* β-oxygen in R-3m: SCAN+rVV10 atomic volume 16 A^3/atom
* Fe2Co2Pd3 in R3m: MACE-MPA-0 (machine-learned potential) atomic volume 13 A^3/atom
* AlSiO3 in P-31m: SevenNet-l3i5+D3(BJ) (machine-learned potential) atomic volume 11 A^3/atom
* LiHg2AlSe4 in I-4: r²SCAN atomic volume 26 A^3/atom
* SrAg3Al2 in P6/mmm, -1.5% axial strain in the [0001] direction: AM05 atomic volume 20 A^3/atom
* Nb3Si2 in P4/mbm: N12 atomic volume 16 A^3/atom
* bcc tungsten: r²SCAN atomic volume 16 A^3/atom [expt.: volume 15.85 Å³/atom (diffraction)]
* UPt4Cd in F-43m: GGA-PBEsol (remark: not the ground state) atomic volume 18 A^3/atom
* In4NAs3 in Pmm2: r²SCAN atomic volume 25 A^3/atom
* Na2InGaTe4 in Fmm2: HSE atomic volume 36 A^3/atom
* Hf4Pt3Au in Pm: SevenNet-l3i5 (machine-learned potential) atomic volume 19 A^3/atom
* HfGe in Pnma: optB88-vdW atomic volume 19 A^3/atom
* Ga6NP4As in P3m1: MACE-MPA-0 (machine-learned potential) atomic volume 20 A^3/atom
* C4H5BrClN3 in P-1: PET-OMAD-S+D3(BJ) (machine-learned potential) atomic volume 11 A^3/atom [expt.: volume 11.97 Å³/atom (158 K, diffraction)]
* 2H-silver aluminum oxide, +1.2% equibiaxial strain in (11-20): TPSS atomic volume 11 A^3/atom [expt.: unstrained AgAlO2 (P63/mmc): volume 11.09 Å³/atom (diffraction)]
* zirconium monotelluride in I41md: LDA atomic volume 23 A^3/atom [expt.: ZrTe (P-6m2): volume 23.68 Å³/atom (diffraction)]
* silver indium diselenide in R-3m, +1% axial strain in the [11-20] direction: PET-OMAD-S (machine-learned potential) atomic volume 22 A^3/atom [expt.: unstrained AgInSe2 (I-42d): volume 27.00 Å³/atom (diffraction)]
* sulphur in C2/c, at 8 gigapascals: r2SCAN+D3(BJ) atomic volume 19 A^3/atom [expt.: S (Fddd) at ambient pressure: volume 25.76 Å³/atom (298 K, diffraction)]
* InSbTe2 in R3m: r2SCAN+rVV10 atomic volume 33 A^3/atom
* Mo3S4Te2 in P3m1, -3% equibiaxial strain in (0001): PET-OMat-S+D3(BJ) (machine-learned potential) atomic volume 19 A^3/atom
* beta-Y2NCl3 in C2/m: r²SCAN atomic volume 23 A^3/atom [expt.: volume 21.86 Å³/atom (diffraction)]
* lead tetrafluoride in C2/c: rVV10 (remark: doubtful: two programs disagree under rVV10) atomic volume 13 A^3/atom [expt.: PbF4 (I4/mmm): volume 14.48 Å³/atom (diffraction)]
* TaWMoS6 in Cm, -1% equibiaxial strain in (001): rev-vdW-DF2 atomic volume 18 A^3/atom
* InGa2BP4 in R3m: PET-OMat-S (machine-learned potential) atomic volume 20 A^3/atom